{"formula": "SnO2", "sg": "P3221", "xc": "PBEsol", "elastic stiffness c12 [GPa]": 13.34, "elastic stiffness c13 [GPa]": 7.24}
{"formula": "Ni", "xc": "PBEsol", "elastic stiffness c12 [GPa]": 188.0, "elastic stiffness c44 [GPa]": 152.0, "largest atomic spin magnetic moment [Bohr magnetons]": 0.662, "polycrystalline Poisson's ratio ν (Hill average)": 0.297, "vL (polycrystal) [km/s]": 6.354, "transverse wave speed cT in a polycrystalline solid [km/s]": 3.416, "experiment": "C12 = 153 GPa (fcc), C44 = 124.2 GPa (single crystal, 300 K), ordered moment = 0.6 μB (for Ni, reduced to saturation at 0 K), Poisson's ratio = 0.31 (293 K), longitudinal speed of sound = 5.81 km/s (298 K), transverse speed of sound = 2.989 km/s (polycrystal, ultrasonic)"}
{"formula": "Fe3Zn", "sg": "Pm-3m", "xc": "PBEsol", "elastic stiffness c12 [GPa]": 129.8, "elastic stiffness c44 [GPa]": 131.7, "largest atomic spin magnetic moment [Bohr magnetons]": 2.260, "polycrystalline Poisson's ratio ν (Hill average)": 0.315}
{"formula": "fcc Co", "xc": "r2SCAN", "elastic stiffness c12 [GPa]": 170.6, "elastic stiffness c44 [GPa]": 165.1, "largest atomic spin magnetic moment [Bohr magnetons]": 1.971, "polycrystalline Poisson's ratio ν (Hill average)": 0.280, "vL (polycrystal) [km/s]": 6.232, "transverse wave speed cT in a polycrystalline solid [km/s]": 3.443, "experiment": "C12 = 160 GPa (298 K), C44 = 92 GPa (298 K), Poisson's ratio = 0.337 (β (fcc), 298 K); Co (P63/mmc): transverse speed of sound = 3.1 km/s (293 K); Co (cubic close-packed (fcc), nanocrystalline, Fm-3m): ordered moment = 1.8 μB (film, 21.6 nm, for Co, 300 K, SQUID magnetometry); Co (hcp, P63/mmc): longitudinal speed of sound = 5730 m/s (293 K)"}